Calculated properties

According to rev-vdW-DF2, MoReSn<sub>2</sub>S<sub>8</sub> (P3m1, No. 156) has a cell parameter a of 3.410 Å, a unit-cell parameter c of 23.95 Å, a ρ<sub>calc</sub> of 5.344 g/cm³ and an avg. NN distance r<sub>NN</sub> of 2.508 Å.
At the rev-vdW-DF2 level, SnWS<sub>4</sub> (P2/m, No. 10) shows a V/N of 21.0 Å³/atom.
At the PET-OMat-S (machine-learned potential) level, bismuth monoselenide (Fm-3m, No. 225) shows a V/N of 29.0 Å³/atom. As measured, it has a volume of 26.87 Å³/atom (diffraction).
At the HSE06 level, polar orthorhombic zirconia shows a calculated band gap of 5.57 eV. Experiment gives ZrO2 (phase not stated) a band gap of 5.8 eV (indirect).
At the BLYP level, Cu<sub>2</sub>SSe (P3m1, No. 156) (biaxially strained by -0.75% in the (0001) plane) shows a D(E) averaged from about 0.4 eV below to about 0.4 eV above E<sub>F</sub> of 0.387 states/eV per atom, an E<sub>strained</sub> − E<sub>unstrained</sub> of 0.881 meV per atom and a mean in-plane stress (negative in compression) of -0.916 GPa.
At the SevenNet-l3i5 (machine-learned potential) level, Ag4TeO5 (P-1) shows a V/N of 14.9 Å³/atom.
At the rVV10 level, PbSiCTe (R3m, No. 160) shows a V/N of 27.4 Å³/atom.
At the GFN1-xTB (tight binding) level, rock-salt TiC (Fm-3m) (remark: without LO-TO splitting) shows a top zone-centre optical mode of 381 1/cm.
According to PBEsol, Sn<sub>5</sub>Ge<sub>7</sub>Si<sub>4</sub> (P3m1, No. 156) (sheared by +4.5% between the [1-100] and [11-20] axes) has an E<sub>strained</sub> − E<sub>unstrained</sub> of 3.797 meV per atom and a τ<sub>shear</sub> of 1.119 GPa.
At the GLLB-SC level, Zn<sub>8</sub>S<sub>2</sub>Se<sub>3</sub>Te<sub>3</sub> (Pm, No. 6) (biaxially strained by -3% in the (001) plane) shows a conduction-band effective mass of 0.13 m0.
At the PBEsol level, Ga<sub>2</sub>Al<sub>2</sub>N<sub>3</sub>As (Pm, No. 6) (uniaxial strain ε = +2% along [100]) shows a V/N of 13.5 Å³/atom.
According to PET-OMAD-S (machine-learned potential), SrLuCuS<sub>3</sub> (Cmcm, No. 63) (biaxially strained by +3% in the (001) plane) has an E<sub>strained</sub> − E<sub>unstrained</sub> of 14.40 meV per atom and a mean in-plane stress (negative in compression) of 3.584 GPa.
At the PET-OMAD-S (machine-learned potential) level, In<sub>2</sub>GaPSb<sub>2</sub> (I-4m2, No. 119) shows a V/N of 29.3 Å³/atom.
At the LDA level, L12 Ni3Fe (Pm-3m) (at 5 GPa) shows a magnetization M of 1.15 μB/atom. Experiment gives Ni3Fe (Cu3Au type, Pm-3m) at ambient pressure a saturation moment per atom of 1.2 μB (ordered, approximate).
According to PBEsol, Rb<sub>2</sub>Ca<sub>2</sub>AsSb (P4mm, No. 99) (biaxially strained by +1.5% in the (001) plane) has an E<sub>strained</sub> − E<sub>unstrained</sub> of 1.655 meV per atom and a mean in-plane stress (negative in compression) of 0.496 GPa.
At the r2SCAN level, Ni<sub>2</sub>Cu<sub>3</sub>Ag<sub>3</sub> (P-6m2, No. 187) shows a D(E) averaged from about 0.2 eV below to about 0.2 eV above E<sub>F</sub> of 0.477 states/eV per atom.
According to r2SCAN, NiTi (P21/m) (-3% biaxial strain in the (010) plane) has a lowest optical-branch frequency at the BZ center (negative for an imaginary mode) of 162.9 1/cm.
At the PBE level, Pb<sub>4</sub>SSe<sub>3</sub> (I4/mmm, No. 139) (remark: doubtful: the gap is so narrow that the bands may be inverted) shows a harmonic average of the effective mass of holes over crystal directions of 0.098 m0.
At the PBE+D3 level, Au<sub>6</sub>CSi<sub>2</sub> (P-62m, No. 189) (pressure: 4 GPa) shows a D(E) averaged from about 0.2 eV below to about 0.2 eV above E<sub>F</sub> of 0.378 states/eV per atom.
At the LDA (VWN) level, YAlN2 (P4/mmm) shows a calculated band gap of 0.50 eV.
At the PET-MAD-S 1.6 (machine-learned potential) level, beryllium carbide (Fm-3m, No. 225) shows a K<sub>0</sub> of 177 GPa.
According to PBE, TaNbCN (P-6, No. 174) (uniaxial strain ε = -1% along [0001]) has a D(E) averaged from about 0.4 eV below to about 0.4 eV above E<sub>F</sub> of 0.380 states/eV per atom, an E<sub>strained</sub> − E<sub>unstrained</sub> of 2.020 meV per atom and an axial stress under uniaxial loading (tensile positive) of -5.366 GPa.
At the PBE level, HfZr (Pm-3m) shows a D(E) averaged from about 0.2 eV below to about 0.2 eV above E<sub>F</sub> of 1.757 states/eV per atom and a mean Fermi velocity ⟨v<sub>F</sub>⟩ of 3.878 10⁵ m/s.
At the PBEsol level, ScInN<sub>2</sub> (P-3m1, No. 164) shows a calculated band gap of 0.66 eV.
At the LDA level, Au<sub>2</sub>SrSnO<sub>4</sub> (P-3m1, No. 164) shows a ρ<sub>calc</sub> of 8.429 g/cm³ and a mean Sr-site bond distance (CN = 6) of 2.394 Å.
According to PBEsol, YPd2B2C (I4/mmm) has a product of resistivity and electron mean free path along the c direction of 9.694 10⁻¹⁶ Ω m².
According to SevenNet-l3i5 (machine-learned potential), CuGaO2 (P3m1) (at 2 GPa) has a V/N of 12.1 Å³/atom. Measurements on CuGaO2 (R-3m) at ambient pressure find a volume of 11.32 Å³/atom (diffraction).
According to PBEsol, Fe<sub>2</sub>PtPd<sub>5</sub> (P4/mmm, No. 123) has a magnetization M of 1.07 μB/atom.
According to PBEsol, Cd4Se3S (P-43m) has a V/N of 27.1 Å³/atom.
According to Stillinger-Weber (force field), CdHg3S2Se2 (P3m1) has a lowest optical-branch frequency at the BZ center (negative for an imaginary mode) of 36.06 1/cm.
According to PET-MAD-S 1.6+D3(BJ) (machine-learned potential), Bi<sub>2</sub>Sb<sub>2</sub>Se<sub>3</sub>Te<sub>3</sub> (Pm, No. 6) (biaxially strained by -0.5% in the (001) plane) has an E<sub>strained</sub> − E<sub>unstrained</sub> of 0.286 meV per atom and a mean in-plane stress (negative in compression) of -0.300 GPa.
According to SCAN, RhRu<sub>2</sub>Ag (P3m1, No. 156) has a V/N of 14.2 Å³/atom.